Calculated properties

Task: estimate the r²SCAN+D3(BJ) result for C4H9N7 (P21/m) (at 2 GPa).
Answer: volume 8.0 A^3/atom
When C4H9N7 (P21/m) at ambient pressure is measured, the volume is 9.42 Å³/atom (273 K, diffraction).

Q: What does PET-OMAD-S (machine-learned potential) give for Ir$_3$AgCu$_4$ (Cm)?
A: The volume is 13.2 A^3/atom.

Task: estimate the PBEsol result for uranium trialuminide (Pm$\bar{3}$m) (uniaxial [001] strain of +0.75%) (remark: not the ground state).
Answer: volume 18.8 A^3/atom
In the lab, unstrained UAl3 (Pm-3m) shows a volume of 19.23 Å³/atom (diffraction).

Task: estimate the HSE06 result for Au$_2$InSn (P4/mmm).
Answer: volume 21.3 A^3/atom